AgGa<sub>3</sub>As<sub>2</sub>Se<sub>2</sub> (space group C2) / r2SCAN / B<sub>0</sub> 62 GPa
FeCo<sub>2</sub> (space group P4/mmm) / r2SCAN / B<sub>0</sub> 200 GPa
calcite-type zinc(II) carbonate / r2SCAN / B<sub>0</sub> 136 GPa [observed: bulk modulus 124 GPa (compression equation of state)]
ScFe<sub>6</sub>Ge<sub>4</sub> (space group R-3m) / r2SCAN / B<sub>0</sub> 140 GPa
ZrCoP (space group Pnma) / r2SCAN+rVV10 / B<sub>0</sub> 210 GPa
CaPtGa (space group Pnma) / r2SCAN / B<sub>0</sub> 92 GPa
Ni2GeSi (space group P21/m) / r2SCAN / B<sub>0</sub> 163 GPa
NbSe<sub>4</sub> (space group P-1) / r2SCAN+rVV10 / B<sub>0</sub> 25 GPa